Calculations on tetragonal Cu2InGaSe4 [I-4, tetragonal] (under biaxial strain of +1.5% in the (100) plane) with GGA-PBEsol yield a lattice constant c of 11.55 Å, a density of 5.632 g/cm³, a mean distance to the nearest neighbour of 2.435 Å, a shortest distance from Se to its first shell of neighbours of 2.399 Å, a longest distance from Se to its first shell of neighbours of 2.613 Å and a strain normal to the (100) plane of -1.959 %.
Calculations on rhombohedral MoSiC2 [R3m, rhombohedral] (under biaxial strain of +1.2% in the (10-10) plane) with GGA-PBE yield a lattice constant c of 16.97 Å, a density of 5.158 g/cm³, a mean distance to the nearest neighbour of 1.944 Å, a shortest distance from C to its first shell of neighbours of 1.878 Å, a longest distance from C to its first shell of neighbours of 2.036 Å and a strain normal to the (10-10) plane of -0.812 %.
Calculations on Sr2HfRuO6 [I4/m] (-2% biaxial strain in the (100) plane) with GGA-PBE yield a lattice constant c of 7.969 Å, a density of 7.124 g/cm³, a mean distance to the nearest neighbour of 2.112 Å, a shortest distance from Sr to its first shell of neighbours of 2.617 Å, a longest distance from Sr to its first shell of neighbours of 3.052 Å and a strain normal to the (100) plane of 1.720 %.
Calculations on wurtzite MgTe [P63mc] (+3% biaxial strain in the (10-10) plane) with GGA-PBEsol yield a lattice constant c of 7.636 Å, a density of 3.674 g/cm³, a mean distance to the nearest neighbour of 2.797 Å, a shortest distance from Te to its first shell of neighbours of 2.797 Å, a longest distance from Te to its first shell of neighbours of 2.835 Å and a strain normal to the (10-10) plane of -3.152 %. When unstrained MgTe (wurtzite, P63mc) is measured, a = 4.54, c = 7.39 Å (298 K) and the density is 3.85 g/cm³.
Calculations on 4H-Ge [P63/mmc] (-3% biaxial strain in the (10-10) plane) with GGA-PBEsol yield a lattice constant c of 12.77 Å, a density of 5.483 g/cm³, a mean distance to the nearest neighbour of 2.415 Å, a shortest distance from Ge to its first shell of neighbours of 2.408 Å, a longest distance from Ge to its first shell of neighbours of 2.448 Å and a strain normal to the (10-10) plane of 1.679 %. When unstrained Ge (4-layer polytype, P63/mmc) is measured, a = 3.99, c = 13.107 Å (powder X-ray diffraction refinement). When unstrained Ge (diamond, Fd-3m) is measured, the density is 5.36 g/cm³ (293 K).
Calculations on tetragonal V2H [I4_1/amd, tetragonal] (under biaxial strain of -1% in the (100) plane) with GGA-PBE yield a lattice constant c of 6.627 Å, a density of 5.974 g/cm³, a mean distance to the nearest neighbour of 1.782 Å, a shortest distance from H to its first shell of neighbours of 1.781 Å, a longest distance from H to its first shell of neighbours of 1.783 Å and a strain normal to the (100) plane of 0.836 %. When unstrained V2H (β1, tetragonal, I41/amd) is measured, a = 6.001, c = 6.619 Å.
Calculations on tetragonal Sr2HfTiO6 [P4/mmm, tetragonal] (uniaxially strained by -3% along [100]) with GGA-PBEsol yield a lattice constant c of 4.039 Å, a density of 6.556 g/cm³, a mean distance to the nearest neighbour of 2.114 Å, a shortest distance from Hf to its first shell of neighbours of 2.020 Å, a longest distance from Hf to its first shell of neighbours of 2.030 Å and a mean transverse strain of 0.819 %.
Calculations on tetragonal RbAgO [I4/mmm, tetragonal] (under biaxial strain of -1% in the (100) plane) with r²SCAN yield a lattice constant c of 5.743 Å, a density of 4.805 g/cm³, a mean distance to the nearest neighbour of 2.308 Å, a shortest distance from O to its first shell of neighbours of 2.050 Å, a longest distance from O to its first shell of neighbours of 2.051 Å and a strain normal to the (100) plane of 0.809 %. When unstrained RbAgO (I4/mmm) is measured, a = 10.025, c = 5.67 Å (diffraction).